| Compound | Space group | Case | Theory | Remark | Result | experiment |
|---|---|---|---|---|---|---|
| alpha-zirconium | - | shear strain of +1.12% between the [0001] and [1-100] directions | DFT (PBE) | without LO-TO splitting | highest phonon wavenumber at q = 0 (without LO–TO splitting) 151 cm⁻¹ | - |
| silver hydrogen fluoride | R-3m | lattice parameters set to NaHF2 values | HSE06@PBE | - | computed minimum direct band gap 3.377 eV | - |
| copper scandium chromium selenide (CuScCr2Se6) | R3 | - | DFT (PBEsol) | - | DOS within ~0.2 eV of EF 0.440 states/eV per atom; spin polarization ratio near the Fermi energy 47.47 %; maximum atom-resolved spin moment 2.445 Bohr magnetons | - |
| CdHgSe2 | R3m | - | Stillinger-Weber (force field) | - | relative energy E_rel (reference: P3m1 structure) -0.01 meV/atom | - |
| indium aluminum oxide (In3AlO6) | R3 | - | SevenNet-0 (machine-learned potential) | - | Voigt–Reuss–Hill shear modulus 64.17 GPa; Young's modulus (Voigt–Reuss–Hill average) 169.8 GPa; elastic stiffness coefficient c11 278.1 GPa; elastic stiffness coefficient c12 141.6 GPa; elastic stiffness coefficient c13 103.8 GPa; elastic stiffness coefficient c33 212.5 GPa | - |
| CCrNTi | R3m | - | DFT (PBE) | not the ground state | DOS within ~0.2 eV of EF 0.645 states/eV per atom; Fermi-surface average of vF 2.757 10⁵ m/s; spin polarization ratio near the Fermi energy 43.58 % | - |
| intermetallic AlV | P-6m2 | ε_biax = +1.5% in the (0001) plane | DFT (PBE) | - | DOS within ~0.2 eV of EF 0.716 states/eV per atom; E(ε) − E(0) 6.464 meV/atom; mean biaxial stress (tension positive) 4.561 GPa | - |
| tantalum molybdenum sulfide (TaMoS4) | P-6m2 | ε_biax = -2.4% in the (0001) plane | optB88-vdW | - | DOS within ~0.2 eV of EF 0.388 states/eV per atom | - |
| palladium nickel silicide (Pd2NiSi6) | I4/mmm | lattice parameters set to Co2NiSi6 values | DFT (r2SCAN) | - | computed band gap 0.00 eV | - |
| WMoS2Se2 | Pm | -1.5% biaxial strain in the (001) plane | MACE-MPA-0+D3(BJ) (machine-learned potential) | - | E(ε) − E(0) 7.140 meV/atom; mean biaxial stress (tension positive) -4.142 GPa | - |
| GeSi | R-3m | ε_biax = +1% in the (10-10) plane | hybrid DFT (HSE06) | - | computed minimum direct band gap 0.952 eV | - |
| cadmium zinc sulfide (CdZn2S3) | Imm2 | - | DFT (PBEsol) | - | computed minimum direct band gap 1.456 eV | - |
| α-silicon nitride | - | - | PBE0@PBE | - | computed minimum direct band gap 6.870 eV | optical gap 5.6 eV (powder, diffuse reflectance edge) |
| GeO8SiZr2 | I-4 | - | GLLB-SC | - | computed band gap 6.94 eV | - |
| TiCl4 | P2/c | on the lattice of ZrCl4 | GLLB-SC | doubtful | average electron effective mass 6.73 m_e | - |
| niobium tungsten telluride (NbWTe4) | - | sheet | DFT (r2SCAN) | - | work function 5.03 eV | - |
| Mn5C2 | C2/c | +1.5% biaxial strain in the (001) plane | MACE-MPA-0 (machine-learned potential) | - | atomic volume 9.2 Å^3/atom | unstrained Mn5C2 (C2/c): volume 9.66 Å³/atom (298 K, diffraction) |
| titania-II | Pbcn | - | DFT (PBE) | - | relative energy E_rel (reference: P21/c structure) -37.30 meV/atom | - |
| lithium scandium sulfide (LiScS2) | R-3m | ε_biax = -2% in the (0001) plane | DFT (PBE) | without LO-TO splitting | highest phonon wavenumber at q = 0 (without LO–TO splitting) 380 cm⁻¹ | - |
| magnesium fluoride | Pa-3 | - | DFT (PBE) | - | formation energy from the elements -3.48 eV/atom | MgF2 (P42/mnm): formation enthalpy -263.5 kcal/mol (single crystal, 298 K) |
| fluorite-type nickel disilicide | - | - | AM05 | - | atomic volume 13.0 Å^3/atom | volume 13.17 Å³/atom (diffraction) |
| potassium lithium niobium oxide (KLiNb2O6) | R3 | -3% (0001) biaxial strain, out-of-plane dimension fixed | MACE-MPA-0 (machine-learned potential) | - | E(ε) − E(0) 20.56 meV/atom; mean biaxial stress (tension positive) -7.574 GPa | - |
| Fe2CoZn10 | Fmm2 | - | DFT (PBE) | - | cell parameter a 12.67 Å; b 12.76 Å; c-axis length 8.979 Å | - |
| yttrium scandium aluminum nitride (Y2Sc2AlN5) | R3m | - | PET-OMAD-S (machine-learned potential) | - | formation energy from the elements -1.75 eV/atom | - |
| zinc indium aluminum oxide (ZnInAlO4) | Imma | uniaxial strain ε = -1.5% along [010] | PBEsol+D3(BJ) | doubtful | hole effective mass (harmonic mean over directions) 1.847 m_e | - |
| CrNaO4Si | P213 | - | PBE+U | - | formation energy from the elements -2.52 eV/atom | - |
| Cd2SSe | R3m | ε_biax = +0.5% in the (0001) plane | DFT (PBEsol) | - | average electron effective mass 0.07 m_e | - |
| potassium hexabromoselenate | Fm-3m | uniaxial strain ε = -2% along [110] | DFT (LDA) | - | atomic volume 28.3 Å^3/atom | unstrained K2SeBr6 (Fm-3m): volume 30.91 Å³/atom (diffraction) |
| niobium tantalum carbide (NbTaC2) | P4/mmm | lattice parameters set to VTaC2 values | DFT (r2SCAN) | - | DOS within ~0.2 eV of EF 0.292 states/eV per atom; Fermi-surface average of vF 9.634 10⁵ m/s | - |
| intermetallic InCuSn | I4/mmm | - | DFT (PBE) | - | computed band gap 0.00 eV | - |
| hexagonal GeSb4Te7 | P-3m1 | +2.4% biaxial strain in the (0001) plane, other dimensions held | HSE06@PBE | doubtful: the step to a band edge, which was taken from another method's bands, may not hold here | computed band gap 0.31 eV | GeSb4Te7 (amorphous): optical gap 0.5 eV (film, optical transmission) |
| BiLi2PbSb | P4mm | - | DFT (PBE) | - | computed band gap 0.00 eV | - |